Calculated properties

Calculations on CdPb2SSe2 (space group Cmc21, #36) with PET-MAD-S 1.6 (machine-learned potential) yield an elastic Debye temperature of 150.6 K. Calculations on SrCa2As2 (space group P-3m1) (on the lattice of SrCa2P2) with PBEsol yield a theoretical band gap of 1.42 eV. With HSE06, we obtain for La2Rh4NiPdB2 (space group I4/mmm, #139) a longitudinal speed of sound in a polycrystal of 5.116 km/s, a transverse speed of sound in a polycrystal of 2.522 km/s and an elastic Debye temperature of 340.8 K. Calculations on Ti3Zn2Ga (space group P4/mmm, #123) with PET-OMat-S (machine-learned potential) yield an elastic constant C44 of 94.29 GPa and a Poisson's ratio (Hill average) of 0.317. Calculations on Zr3S2Se4 (space group P-3m1, #164) (on the lattice of Pt3S2Se4) with optB88-vdW yield a density of states within about 0.2 eV of the Fermi level of 0.174 states/eV per atom. With r²SCAN, we obtain for Hf4RhIn (space group P4/mmm) (-2.4% biaxial strain in the (001) plane) a density of states within about 0.2 eV of the Fermi level of 0.627 states/eV per atom, an energy relative to the unstrained cell of 7.611 meV/atom and a mean in-plane stress, positive in tension of -2.415 GPa. Calculations on silver tantalate (space group C2/m, #12) (+1.6% biaxial strain in the (010) plane) with PBEsol yield a volume of 14.7 Å³/atom. When unstrained AgTaO3 (R3c) is measured, the volume is 12.10 Å³/atom (diffraction). Calculations on ZrCo4Cu (space group F-43m, #216) with SevenNet-l3i5 (machine-learned potential) yield a shear modulus (Hill average) of 38.77 GPa, a Young's modulus (Hill average) of 107.5 GPa, an elastic constant C11 of 211.4 GPa, an elastic constant C12 of 131.8 GPa, an elastic constant C44 of 38.11 GPa and a Poisson's ratio (Hill average) of 0.387. Calculations on BeHg2Zn2Te5 (space group R3m) with PET-OMat-S (machine-learned potential) (remark: without LO-TO splitting) yield a highest zone-center phonon of 464 cm-1. With rVV10, we obtain for nickel dioxide (space group P63mc, #186) (-0.75% biaxial strain in the (0001) plane) (remark: doubtful: it relaxed to a cell whose proportions differ from the given one's by over 8%) an energy relative to the unstrained cell of 1.426 meV/atom and a mean in-plane stress, positive in tension of -3.058 GPa. Calculations on Sc3HfZr2Ni6 (space group C2/m, #12) with PBEsol (remark: without LO-TO splitting) yield a highest zone-center phonon of 241 cm-1. With r²SCAN, we obtain for Ta2NbMoC3 (space group R3m, #160) a resistivity at 300 K of 67.5 μΩ cm. Calculations on ordered In0.5Al0.5Sb (space group P3m1, #156) with LDA yield a theoretical smallest direct gap of 0.467 eV. With PBEsol, we obtain for Nb2VB4 (space group Immm) an elastic Debye temperature of 860.1 K. With r2SCAN+SOC, we obtain for Ca8AgAu3 (space group P422, #89) (remark: doubtful) a density of states within about 0.4 eV of the Fermi level of 0.697 states/eV per atom. With SOGGA11-X, we obtain for B5N4P (space group I-4, #82) (+2.4% uniaxial strain along [001]) a theoretical smallest direct gap of 6.623 eV.